First-principles data

PBEsol run on ilmenite-type MgSiO3, -0.75% [1-100] uniaxial strain finished: lowest optical phonon at the zone centre (negative if imaginary) = 280.2 cm⁻¹, mean electronic relative permittivity = 3.200, long-wavelength refractive index (mean over directions) = 1.789; vs measured: unstrained MgSiO3 (Pbca): electronic permittivity = 2.69 (along b, 60 K, polarised infrared reflectance); unstrained MgSiO3 (clinoenstatite): refractive index = 1.654 (at 589 nm, single listed index)
PBEsol run on Al3PAsSb (No. 21) (remark: doubtful) finished: mean electronic relative permittivity = 10.18, mean lattice thermal conductivity at 300 K = 24.87 W/(m K), mean lattice thermal conductivity at 300 K with a single isotope of each element = 25.13 W/(m K), long-wavelength refractive index (mean over directions) = 3.190
PBEsol run on Ti5Nb (No. 65) finished: lowest optical phonon at the zone centre (negative if imaginary) = -59.73 cm⁻¹
optB86b-vdW run on BeH2 (I-42d), -2.4% uniaxial strain along [100] finished: volume = 7.8 Å³/atom; vs measured: unstrained BeH2 (Ibam): volume = 8.09 Å³/atom (diffraction)